First-principles data

| crystal | space group | case | method | remark | result | lab value |
|---|---|---|---|---|---|---|
| HfCr$_2$N | No. 129 | - | PBEsol | - | C33 458.6 GPa; C44 12.89 GPa; ν (Hill average) 0.378 | - |
| CoPtNi$_4$ | No. 10 | - | r2SCAN+rVV10 | - | net magnetic moment μ 0.9 Bohr magnetons per atom | - |
| MgCuPdAu | Pmmm | - | PET-OMAD-S (machine-learned potential) | - | cell volume per atom 15 Å³ per atom | - |
| W$_2$NiPt | No. 47 | - | optB88-vdW | - | cell volume per atom 15 Å³ per atom | - |
| MoNb$_5$N$_6$ | No. 189 | - | HSE06 | - | enthalpy of formation -1.1 eV/atom | - |
| defect chalcopyrite CdAl2Se4 | I-4 | - | HSE06 | - | calculated lowest direct bandgap 3.090 eV | band gap = 3.07 eV (single crystal, 85 K, transmittance and reflectance) |
| Sc4Al3GaO12 | P-1 | - | PBEsol | - | lowest Γ-point phonon frequency excluding acoustic modes (imaginary reported as negative) 127.7 1/cm; average high-frequency dielectric constant 4.560; n$_∞$ (orientational average) 2.135 | - |
| Rb$_2$TiBr$_4$I$_2$ | No. 12 | - | PET-OMat-S (machine-learned potential) | - | B$_0$ 7 GPa | - |
| AuSnAs | No. 156 | - | SevenNet-l3i5 (machine-learned potential) | - | B$_0$ 67 GPa | - |
| Na2TaBiO6 | R3 | - | PBEsol | without LO-TO splitting | highest optical phonon frequency at Γ 802 1/cm | - |
| ZrRuFeSn | No. 216 | - | HSE06 | - | cell volume per atom 16 Å³ per atom | - |
| WRu5 | P-62m | - | PET-OMAD-S (machine-learned potential) | - | B$_0$ 320 GPa | - |
| MgZr$_2$Sn | No. 139 | - | PBEsol | - | enthalpy of formation -0.4 eV/atom | - |
| ordered Sn$_2$Se$_{0.5}$S$_{2.5}$ | No. 6 | - | HSE06 | doubtful: it includes the strain energy of another functional's geometry | energy of mixing ΔE$_{mix}$ (reference states: Sn$_2$Se$_3$ and Sn$_2$S$_3$, both in space group R-3m) -0.732 meV/atom | - |
| In$_3$Ga$_2$As$_2$Sb$_3$ | No. 160 | - | PBEsol | - | enthalpy of formation -0.1 eV/atom | - |
| Cs$_4$SiGeS$_6$ | No. 8 | - | PBEsol | - | calculated lowest direct bandgap 2.486 eV | - |
| GaAl$_4$Sb$_2$As$_3$ | No. 160 | - | PET-OMat-S (machine-learned potential) | - | cell volume per atom 26 Å³ per atom | - |
| B20 RuGe | P213 | - | PBEsol | without LO-TO splitting | highest optical phonon frequency at Γ 300 1/cm | - |
| RhSn$_2$ | No. 225 | - | GW (G0W0@PBEsol) | - | calculated energy gap 0.0 eV | RhSn2 (C16, I4/mcm): band gap = 0 eV (a metal, no gap) |
| ZnSc$_2$SeTe$_3$ | No. 1 | - | r2SCAN | - | enthalpy of formation -1.1 eV/atom | - |
| PbSi$_4$C$_5$ | No. 82 | - | PBEsol | - | lowest Γ-point phonon frequency excluding acoustic modes (imaginary reported as negative) 184.1 1/cm; average high-frequency dielectric constant 8.640; directionally averaged lattice thermal conductivity κ$_L$ at 300 K 111.0 W/(m K); κ$_L$ perpendicular to c at 300 K 111.2 W/(m K); c-axis lattice thermal conductivity at 300 K 110.8 W/(m K); direction-averaged lattice contribution to the thermal conductivity at 300 K with every element isotopically pure 116.3 W/(m K) | - |
| C49 HfSi2 | Cmcm | +1% biaxial strain in the (010) plane | HSE06 | without LO-TO splitting | highest optical phonon frequency at Γ 435 1/cm | - |
| GeHgSe$_2$ | No. 160 | in the unit cell of SnHgSe$_2$ | HSE06 | - | calculated lowest direct bandgap 0.878 eV | - |
| LaY$_2$Cd | No. 25 | - | PBEsol | - | lowest Γ-point phonon frequency excluding acoustic modes (imaginary reported as negative) 66.57 1/cm | - |